Calculated properties

formula	space group	case	theory	remark	result	experiment
chalcopyrite silver indium telluride	-	-2.4% equibiaxial strain in (100), other strain components zero	HSE06	-	lowest optical phonon at the zone centre (negative if imaginary) 25.56 cm⁻¹	-
PbZn3Se4	R3m	-	HSE06	-	density 5.639 g/cm³; mean distance to the nearest neighbour 2.526 Å; lattice constant a 4.085 Å; lattice constant c 43.98 Å; mean distance from the Pb site to its 4 nearest neighbours 2.942 Å	-
CaNiS2	Cmcm	-	PBEsol	-	formation energy -1.17 eV/atom	-
rhombohedral Y2In2GaN5 (yttrium indium gallium nitride)	R-3m, rhombohedral	-	r2SCAN+rVV10	-	formation energy -0.82 eV/atom	-
monoclinic CsC2O2	C2/m, monoclinic	uniaxial [010] strain of +1.2%	MACE-MPA-0 (machine-learned potential)	doubtful: it relaxed to a cell whose proportions differ from the given one's by over 8%	energy relative to the unstrained cell 0.218 meV/atom; uniaxial stress, positive in tension 0.290 GPa	-
trigonal intermetallic NbVW	P-3m1, trigonal	+1.8% shear deformation between [0001] and [1-100]	r2SCAN	without LO-TO splitting	highest zone-center phonon frequency 273 cm-1	-
monoclinic Cu3AuF8 (copper gold fluoride)	C2/m, monoclinic	-	rVV10	not the ground state	net magnetic moment 0.17 μB/atom	-
tetragonal AgAu2TlTiS4	P-42m, tetragonal	-	vdW-DF-cx	-	volume 24.4 Å³/atom	-
monoclinic K2CaCl4 (potassium calcium chloride)	C2/m, monoclinic	+2% equibiaxial strain in (010), other strain components zero	r2SCAN	-	static dielectric constant 6.3	-
rhombohedral Ba3GeS2O3	R3m, rhombohedral	-	mBEEF	doubtful: the cell and its end members may not have kept one structure	energy of mixing from Ba3GeO5 and Ba3GeS5 in the P-43m structure 23.94 meV/atom	-
zinc-blende BP	F-43m	-	PBEsol	-	mean electronic relative permittivity 9.305; long-wavelength refractive index (mean over directions) 3.050; birefringence (extraordinary less ordinary index) 0.000	electronic permittivity = 8.2 (zinc-blende), refractive index = 3.3 (at 496 nm, 298 K, Brewster angle)
tetragonal TiNiCuSi2 (titanium nickel copper silicide)	I-4m2, tetragonal	-	r2SCAN	-	density of states within about 0.2 eV of the Fermi level 0.370 states/eV per atom	-
triclinic CdZnI3Br	P1, triclinic	-	MACE-MPA-0+D3(BJ) (machine-learned potential)	without LO-TO splitting	highest zone-center phonon frequency 196 cm-1	-
tetragonal intermetallic Ti3Ni2Ga	P4/mmm, tetragonal	-	HSE06	-	elastic constant C33 229.8 GPa; elastic constant C44 44.02 GPa; Poisson's ratio (Hill average) 0.359; longitudinal speed of sound in a polycrystal 5.667 km/s; transverse speed of sound in a polycrystal 2.656 km/s; elastic Debye temperature 367.9 K	-
rhombohedral In6AlAs6P	R3m, rhombohedral	-	PET-MAD-S 1.6 (machine-learned potential)	-	shear modulus (Hill average) 26.86 GPa; Young's modulus (Hill average) 69.96 GPa; elastic constant C11 100.5 GPa; elastic constant C12 41.55 GPa; elastic constant C13 33.55 GPa; elastic constant C33 112.6 GPa	-
tetragonal ordered Mg0.5Cd0.5Se	P-4m2, tetragonal	+1.5% (100) biaxial strain	HISS	-	calculated smallest direct gap 2.590 eV	-
AuGaS2	Cc	-	PBEsol	-	long-wavelength refractive index (mean over directions) 2.895	-
Ag3AuSe2	R-3c	-	ωB97X	-	calculated smallest direct gap 5.687 eV	Ag3AuSe2 (I4132): band gap = 0.9 eV (powder, diffuse reflectance)
orthorhombic intermetallic Ta3NbV4Al4	Pmm2, orthorhombic	-	PBEsol	-	longitudinal speed of sound in a polycrystal 5.993 km/s; transverse speed of sound in a polycrystal 3.361 km/s; elastic Debye temperature 450.0 K	-
NaNCO	R3m	at 10 GPa	r2SCAN	-	change in volume -18.89 %	-
orthorhombic intermetallic YNiIn2	Cmcm, orthorhombic	-	HISS	-	calculated band gap 0.00 eV	-
rhombohedral Pb3SnSTe3	R3m, rhombohedral	uniaxial [0001] strain of -1%	PET-OMAD-S (machine-learned potential)	without LO-TO splitting	highest zone-center phonon frequency 180 cm-1	-
orthorhombic Zr3SeS	Cmcm, orthorhombic	-	PBEsol	doubtful: it includes the strain energy of another functional's geometry	energy of mixing from Zr3Se2 and Zr3S2 in the I4/mmm structure 16.43 meV/atom	-
monoclinic MgCd3TeS3	Cm, monoclinic	-	HSEsol	-	longitudinal speed of sound in a polycrystal 4.172 km/s; transverse speed of sound in a polycrystal 1.952 km/s; elastic Debye temperature 220.5 K	-